Simulation summary

## hexagonal Al3RuSc2 [P6_3/mmc]
DFT (r2SCAN) results
mean density of states in a window of roughly ±0.4 eV centred on EF: 0.571 states/eV per atom

## rhombohedral ordered Mg0.4Cd0.6S0.2Se0.8 [R3m]
DFT (LDA) results
cell volume per atom: 26.1 Å^3/atom

## Mg2BaGe2, film, in (100) orientation,, ~9 Å thick, outermost Mg replaced by Cd
vdW-DF3-opt2 results
mean density of states in a window of roughly ±0.2 eV centred on EF: 0.398 states/eV per atom

## Zr2PdAl, (110) film, about 11 Å thick
hybrid DFT (HSE06) results
mean density of states in a window of roughly ±0.2 eV centred on EF: 0.469 states/eV per atom

## monoclinic Ga7Ag2Sr3 [C2/m], neutral silver antisite on the gallium site (site 1 of 3), 36-atom supercell, referenced to the pure elements
hybrid DFT (HSE06) results
remark: doubtful: it includes the strain energy of another functional's geometry
formation enthalpy: 0.41 eV

## Ni4Rh3, film, in (001) orientation,, thickness ≈ 12 Å, indexed as {100} in the underlying cubic cell
DFT-PBEsol results
cell parameter a: 2.607 angstrom
mean nearest-neighbour distance: 2.498 angstrom
distance between the outermost atomic planes: 10.28 angstrom

## triclinic KSO4 [P-1]
DFT (r2SCAN) results
ΔEf: -1.63 eV atom⁻¹
expt.: formation enthalpy -458.3 kcal/mol for K2S2O8 (298 K)

## tetragonal SnS2 (tin(IV) sulfide) [I4_1/amd], tin-site selenium, 1 out of 8
PBEsol0+SOC results
calculated largest energy gap near the Fermi level: 2.175 eV
calculated energy separation between the highest filled and lowest empty states: 2.175 eV
expt.: undoped SnS2 (P-3m1): band gap 2.34 eV (indirect absorption edge at 5-300 K)

## rhombohedral Ni7Mo6 [R-3m], (10-11) face, thickness t = 8.0 Å
DFT-PBEsol results
mean density of states in a window of roughly ±0.2 eV centred on EF: 1.314 states/eV per atom

## orthorhombic VNb2ZrN4 [Imm2]
DFT-PBEsol results
cell volume per atom: 10.3 Å^3/atom

## α-cristobalite germania [P4_12_12], (101) face, thickness t = 4.1 Å
DFT (r2SCAN) results
IP: 8.72 eV

## monoclinic SnSbTe3 [P2_1/m], two-dimensional crystal, 1L
hybrid DFT (HSE06) results
remark: doubtful: it includes the strain energy of another functional's geometry
ΔEf: -0.14 eV atom⁻¹